C4H8MnN2O6 (C2/c): calculated and measured properties

Volume: calculated: r²SCAN+U+rVV10 9.72 Å³/atom | lab: 10.30 Å³/atom (110 K, diffraction)